Formula; Symmetry; Case; Theory; Remark; Result; lab value
chalcopyrite AgGaS2; -; -; WC; -; theoretical lowest direct bandgap 0.811 eV; band gap 2.7 eV (77 K, photoluminescence excitation)
NiCdZn2; P4/mmm; -; PET-OMat-S (machine-learned potential); -; bulk modulus B_0 79 GPa; -
La2FeGaO6; R-3; -; DFT (PBE); doubtful; hole conductivity effective mass (directional harmonic mean) 1.125 m₀; -
In2GaAlS6; P-6m2; at 1 GPa; HSE06@PBE; -; theoretical band gap 1.11 eV; -
GeSiN2O; Cc; uniaxial ε_[010] = +2%, ε_⊥ = 0; DFT (PBEsol); -; electron effective mass m* 0.42 m₀; -
Ta2VSi6; C222; -; PET-OMAD-S (machine-learned potential); -; lowest optical-branch frequency at the BZ center (negative for an imaginary mode) 125.5 cm-1; -
monoclinic ZrO2; -; uniaxial strain ∥ [010]: -1%; HSE06@PBE; -; theoretical lowest direct bandgap 5.637 eV; unstrained ZrO2 (monoclinic, P21/c): smallest direct gap 5.3 eV (electron energy loss spectroscopy)
ErS; F-43m; (001)-plane biaxial strain: -1.5%; DFT (PBE); -; net magnetization 1.16 μ_B/atom; -
Sr2SnTiO6; I4/m; -; DFT (PBEsol); without LO-TO splitting; highest phonon wavenumber at q = 0 (without LO–TO splitting) 784 cm-1; -
ordered GaP0.625As0.375; Pm; -; GLLB-SC; -; theoretical band gap 1.57 eV; -
SrSnSe3; P6_3/mmc; cell parameters taken from SrSnS3; DFT (PBEsol); -; density of states within about 0.2 eV of the Fermi energy 0.444 states/eV per atom; -
Ba2CoVO6; Pmm2; -; HSE06 hybrid DFT; -; net magnetization 0.30 μ_B/atom; -
CoNiCu2; Pmm2; -; PET-OMat-S (machine-learned potential); -; average volume per atom 11.3 Å³/atom; -
SnGe9; R3m; -; r2SCAN meta-GGA; doubtful; density of states within about 0.2 eV of the Fermi energy 0.025 states/eV per atom; -
NiCl2; -; two-dimensional crystal, in-plane ε_xx = ε_yy = +1.2%; PET-OMat-S (machine-learned potential); -; "strain-induced change in total energy 2.053 meV atom⁻¹; average in-plane stress (tensile positive) 0.763 N/m"; -
HfSi5N8; Pm; -; revPBE; doubtful: it includes the strain energy of another functional's geometry; formation energy -0.81 eV atom⁻¹; -